PBEsol run on Al2InN4Sc [I-4, #82], zirconium on the scandium site (Zr_Sc), 1/4 substitution finished: lattice constant a = 4.703 Å, lattice constant c = 9.104 Å, mean distance from the doped site to its 4 nearest neighbours = 2.083 Å, change in volume per atom = 1.140 %
PBE run on RbNaClI [P4mm], (110) surface, 6.5 Å film finished: ionization potential = 5.92 eV
PBEsol run on As2Nb3P2Ta [Pmm2, #25], sulfur on the phosphorus site (S_P) (next to 6 Nb), 12.5% S doping finished: density of states within about 0.4 eV of the Fermi level = 0.263 states/eV per atom
r2SCAN run on (110) B6Ca surface [Pm-3m, #221], 5.8 Å thick layer finished: calculated band gap = 0.00 eV [lab value: bulk B6Ca (cubic hexaboride, Pm-3m): band gap = 1.15 eV (single crystal, ARPES combined with RIXS and x-ray absorption)]